Calculated properties

Compound & Space group & System & Method & Remark & Result & experiment \\
\hline
orthorhombic TlAuSe & #61 & temperature: 300 & Boltzmann equation in PET-MAD, on a structure that the potential relaxed and DFT didn't & - & direction-averaged lattice thermal conductivity at 300 K from the phonon BTE with a machine-learning interatomic potential 0.34 W/mK; lattice thermal conductivity along the most conductive direction at 300 K from the Boltzmann transport equation with a machine-learned potential 0.63 W/mK; phonon thermal conductivity κph in the direction where it is lowest, from the Boltzmann equation with an ML potential at 300 K 0.18 W/mK; ratio of largest to smallest principal lattice thermal conductivity at 300 K from the phonon Boltzmann equation with a machine-learnt potential 3.48; average isotopically pure lattice thermal conductivity at 300 K (BTE, machine-learning potential) 0.34 W/mK; mean relative phonon linewidth at 300 K (BTE, machine-learning potential) 7.90 % & - \\
monoclinic MgHBr & #12 & temperature: 300 & Boltzmann equation in PET-MAD, on a structure that the potential relaxed and DFT didn't & - & direction-averaged lattice thermal conductivity at 300 K from the phonon BTE with a machine-learning interatomic potential 4.09 W/mK; lattice thermal conductivity along the most conductive direction at 300 K from the Boltzmann transport equation with a machine-learned potential 6.44 W/mK; phonon thermal conductivity κph in the direction where it is lowest, from the Boltzmann equation with an ML potential at 300 K 0.80 W/mK; ratio of largest to smallest principal lattice thermal conductivity at 300 K from the phonon Boltzmann equation with a machine-learnt potential 8.04; average isotopically pure lattice thermal conductivity at 300 K (BTE, machine-learning potential) 4.12 W/mK; mean relative phonon linewidth at 300 K (BTE, machine-learning potential) 3.90 % & - \\
orthorhombic CdGa4ON4 & #44 & temperature: 300 & Boltzmann equation in PET-MAD, on a structure that the potential relaxed and DFT didn't & - & direction-averaged lattice thermal conductivity at 300 K from the phonon BTE with a machine-learning interatomic potential 38.30 W/mK; lattice thermal conductivity along the most conductive direction at 300 K from the Boltzmann transport equation with a machine-learned potential 49.63 W/mK; phonon thermal conductivity κph in the direction where it is lowest, from the Boltzmann equation with an ML potential at 300 K 28.76 W/mK; ratio of largest to smallest principal lattice thermal conductivity at 300 K from the phonon Boltzmann equation with a machine-learnt potential 1.73; average isotopically pure lattice thermal conductivity at 300 K (BTE, machine-learning potential) 41.21 W/mK; mean relative phonon linewidth at 300 K (BTE, machine-learning potential) 0.49 % & - \\
α-LiAlO2 & R-3m & temperature: 300, grain: 20 & Boltzmann equation in PET-MAD, on a structure that the potential relaxed and DFT didn't & - & direction-averaged lattice thermal conductivity at 300 K from the phonon BTE with a machine-learning interatomic potential 23.48 W/mK; lattice thermal conductivity along the most conductive direction at 300 K from the Boltzmann transport equation with a machine-learned potential 29.97 W/mK; phonon thermal conductivity κph in the direction where it is lowest, from the Boltzmann equation with an ML potential at 300 K 10.49 W/mK; ratio of largest to smallest principal lattice thermal conductivity at 300 K from the phonon Boltzmann equation with a machine-learnt potential 2.86; average isotopically pure lattice thermal conductivity at 300 K (BTE, machine-learning potential) 24.47 W/mK; mean relative phonon linewidth at 300 K (BTE, machine-learning potential) 1.45 % & LiAlO2 (P41212): thermal conductivity = 13.5 W/(m K) (300 K, experimental value quoted from Ortiz et al.) \\
cubic IrPTe & #198 & temperature: 300 & Boltzmann equation in PET-MAD, on a structure that the potential relaxed and DFT didn't & - & direction-averaged lattice thermal conductivity at 300 K from the phonon BTE with a machine-learning interatomic potential 37.29 W/mK; lattice thermal conductivity along the most conductive direction at 300 K from the Boltzmann transport equation with a machine-learned potential 37.29 W/mK; phonon thermal conductivity κph in the direction where it is lowest, from the Boltzmann equation with an ML potential at 300 K 37.29 W/mK; ratio of largest to smallest principal lattice thermal conductivity at 300 K from the phonon Boltzmann equation with a machine-learnt potential 1.00; average isotopically pure lattice thermal conductivity at 300 K (BTE, machine-learning potential) 39.90 W/mK; mean relative phonon linewidth at 300 K (BTE, machine-learning potential) 0.20 % & - \\
monoclinic AlGePN4 & #11 & temperature: 300 & Boltzmann equation in PET-MAD, on a structure that the potential relaxed and DFT didn't & - & direction-averaged lattice thermal conductivity at 300 K from the phonon BTE with a machine-learning interatomic potential 50.85 W/mK; lattice thermal conductivity along the most conductive direction at 300 K from the Boltzmann transport equation with a machine-learned potential 81.87 W/mK; phonon thermal conductivity κph in the direction where it is lowest, from the Boltzmann equation with an ML potential at 300 K 27.62 W/mK; ratio of largest to smallest principal lattice thermal conductivity at 300 K from the phonon Boltzmann equation with a machine-learnt potential 2.96; average isotopically pure lattice thermal conductivity at 300 K (BTE, machine-learning potential) 54.05 W/mK; mean relative phonon linewidth at 300 K (BTE, machine-learning potential) 0.51 % & - \\
rhombohedral MoBO3 & #167 & temperature: 300, grain: 20 & Boltzmann equation in PET-OMat, on a structure that the potential relaxed and DFT didn't & without scattering by spins & direction-averaged lattice thermal conductivity at 300 K from the phonon BTE with a machine-learning interatomic potential 39.95 W/mK; lattice thermal conductivity along the most conductive direction at 300 K from the Boltzmann transport equation with a machine-learned potential 40.97 W/mK; phonon thermal conductivity κph in the direction where it is lowest, from the Boltzmann equation with an ML potential at 300 K 37.91 W/mK; ratio of largest to smallest principal lattice thermal conductivity at 300 K from the phonon Boltzmann equation with a machine-learnt potential 1.08; average isotopically pure lattice thermal conductivity at 300 K (BTE, machine-learning potential) 43.49 W/mK; aa component of the lattice thermal conductivity tensor at 300 K (phonon Boltzmann equation, ML interatomic potential) 40.97 W/mK & - \\
rhombohedral Rh7As5Se11 & #146 & temperature: 300 & Boltzmann equation in PET-MAD, on a structure that the potential relaxed and DFT didn't & - & direction-averaged lattice thermal conductivity at 300 K from the phonon BTE with a machine-learning interatomic potential 11.37 W/mK; lattice thermal conductivity along the most conductive direction at 300 K from the Boltzmann transport equation with a machine-learned potential 11.53 W/mK; phonon thermal conductivity κph in the direction where it is lowest, from the Boltzmann equation with an ML potential at 300 K 11.29 W/mK; ratio of largest to smallest principal lattice thermal conductivity at 300 K from the phonon Boltzmann equation with a machine-learnt potential 1.02; average isotopically pure lattice thermal conductivity at 300 K (BTE, machine-learning potential) 11.80 W/mK; mean relative phonon linewidth at 300 K (BTE, machine-learning potential) 0.28 % & - \\
monoclinic Cd2Sn3O8 & #12 & temperature: 300 & Boltzmann equation in PET-MAD, on a structure that the potential relaxed and DFT didn't & - & direction-averaged lattice thermal conductivity at 300 K from the phonon BTE with a machine-learning interatomic potential 8.33 W/mK; lattice thermal conductivity along the most conductive direction at 300 K from the Boltzmann transport equation with a machine-learned potential 10.67 W/mK; phonon thermal conductivity κph in the direction where it is lowest, from the Boltzmann equation with an ML potential at 300 K 5.65 W/mK; ratio of largest to smallest principal lattice thermal conductivity at 300 K from the phonon Boltzmann equation with a machine-learnt potential 1.89; average isotopically pure lattice thermal conductivity at 300 K (BTE, machine-learning potential) 8.45 W/mK; mean relative phonon linewidth at 300 K (BTE, machine-learning potential) 1.70 % & - \\
tetragonal ZnMn2WN4 & #82 & temperature: 300 & Boltzmann equation in PET-OMat, on a structure that the potential relaxed and DFT didn't & without scattering by spins & direction-averaged lattice thermal conductivity at 300 K from the phonon BTE with a machine-learning interatomic potential 11.36 W/mK; lattice thermal conductivity along the most conductive direction at 300 K from the Boltzmann transport equation with a machine-learned potential 11.42 W/mK; phonon thermal conductivity κph in the direction where it is lowest, from the Boltzmann equation with an ML potential at 300 K 11.24 W/mK; ratio of largest to smallest principal lattice thermal conductivity at 300 K from the phonon Boltzmann equation with a machine-learnt potential 1.02; average isotopically pure lattice thermal conductivity at 300 K (BTE, machine-learning potential) 11.51 W/mK; aa component of the lattice thermal conductivity tensor at 300 K (phonon Boltzmann equation, ML interatomic potential) 11.42 W/mK & - \\
hexagonal CsGdO2 & #194 & temperature: 300 & Boltzmann equation in PET-OMat, on a structure that the potential relaxed and DFT didn't & - & direction-averaged lattice thermal conductivity at 300 K from the phonon BTE with a machine-learning interatomic potential 3.93 W/mK; lattice thermal conductivity along the most conductive direction at 300 K from the Boltzmann transport equation with a machine-learned potential 4.59 W/mK; phonon thermal conductivity κph in the direction where it is lowest, from the Boltzmann equation with an ML potential at 300 K 2.61 W/mK; ratio of largest to smallest principal lattice thermal conductivity at 300 K from the phonon Boltzmann equation with a machine-learnt potential 1.76; average isotopically pure lattice thermal conductivity at 300 K (BTE, machine-learning potential) 3.94 W/mK; mean relative phonon linewidth at 300 K (BTE, machine-learning potential) 4.48 % & - \\
monoclinic CuScSe2 & #12 & temperature: 300 & Boltzmann equation in PET-MAD, on a structure that the potential relaxed and DFT didn't & - & direction-averaged lattice thermal conductivity at 300 K from the phonon BTE with a machine-learning interatomic potential 3.22 W/mK; lattice thermal conductivity along the most conductive direction at 300 K from the Boltzmann transport equation with a machine-learned potential 4.13 W/mK; phonon thermal conductivity κph in the direction where it is lowest, from the Boltzmann equation with an ML potential at 300 K 2.40 W/mK; ratio of largest to smallest principal lattice thermal conductivity at 300 K from the phonon Boltzmann equation with a machine-learnt potential 1.72; average isotopically pure lattice thermal conductivity at 300 K (BTE, machine-learning potential) 3.24 W/mK; mean relative phonon linewidth at 300 K (BTE, machine-learning potential) 2.90 % & - \\
tetragonal Cu3Ga2AlSe6 & #122 & temperature: 300 & Boltzmann equation in PET-MAD, on a structure that the potential relaxed and DFT didn't & - & direction-averaged lattice thermal conductivity at 300 K from the phonon BTE with a machine-learning interatomic potential 4.37 W/mK; average isotopically pure lattice thermal conductivity at 300 K (BTE, machine-learning potential) 4.41 W/mK; mean relative phonon linewidth at 300 K (BTE, machine-learning potential) 2.16 %; relative contribution of four-phonon processes to the scattering of heat-carrying modes at 300 K, from the Boltzmann transport equation with a machine-learned potential 15.4 %; MLIP-BTE mean free path Λ50 at 50% thermal conductivity accumulation at 300 K 88.4 nm & - \\
tetragonal Cu2GaBSe4 & #82 & temperature: 300 & Boltzmann equation in PET-MAD, on a structure that the potential relaxed and DFT didn't & - & direction-averaged lattice thermal conductivity at 300 K from the phonon BTE with a machine-learning interatomic potential 5.00 W/mK; lattice thermal conductivity along the most conductive direction at 300 K from the Boltzmann transport equation with a machine-learned potential 5.43 W/mK; phonon thermal conductivity κph in the direction where it is lowest, from the Boltzmann equation with an ML potential at 300 K 4.79 W/mK; ratio of largest to smallest principal lattice thermal conductivity at 300 K from the phonon Boltzmann equation with a machine-learnt potential 1.14; average isotopically pure lattice thermal conductivity at 300 K (BTE, machine-learning potential) 5.11 W/mK; mean relative phonon linewidth at 300 K (BTE, machine-learning potential) 1.97 % & - \\
tetragonal ordered Mg0.5Zn0.5S & #115 & temperature: 300 & Boltzmann equation in PET-MAD, on a structure that the potential relaxed and DFT didn't & - & direction-averaged lattice thermal conductivity at 300 K from the phonon BTE with a machine-learning interatomic potential 21.05 W/mK; lattice thermal conductivity along the most conductive direction at 300 K from the Boltzmann transport equation with a machine-learned potential 23.16 W/mK; phonon thermal conductivity κph in the direction where it is lowest, from the Boltzmann equation with an ML potential at 300 K 16.81 W/mK; ratio of largest to smallest principal lattice thermal conductivity at 300 K from the phonon Boltzmann equation with a machine-learnt potential 1.38; average isotopically pure lattice thermal conductivity at 300 K (BTE, machine-learning potential) 22.29 W/mK; mean relative phonon linewidth at 300 K (BTE, machine-learning potential) 0.82 % & - \\
tetragonal PbGa2Te4 & #79 & temperature: 300 & Boltzmann equation in PET-MAD, on a structure that the potential relaxed and DFT didn't & - & direction-averaged lattice thermal conductivity at 300 K from the phonon BTE with a machine-learning interatomic potential 1.07 W/mK; lattice thermal conductivity along the most conductive direction at 300 K from the Boltzmann transport equation with a machine-learned potential 1.61 W/mK; phonon thermal conductivity κph in the direction where it is lowest, from the Boltzmann equation with an ML potential at 300 K 0.81 W/mK; ratio of largest to smallest principal lattice thermal conductivity at 300 K from the phonon Boltzmann equation with a machine-learnt potential 2.00; average isotopically pure lattice thermal conductivity at 300 K (BTE, machine-learning potential) 1.09 W/mK; mean relative phonon linewidth at 300 K (BTE, machine-learning potential) 2.67 % & - \\